| crystal | symmetry | expt. | functional | result |
|---|---|---|---|---|
| face-centered cubic platinum | - | volume 15.08 Å³/atom (diffraction) | MS2 | mean atomic volume 14.9 Å³ per atom |
| cubic PtTi2V | #225 | - | PBEsol | formation energy -0.53 eV per atom |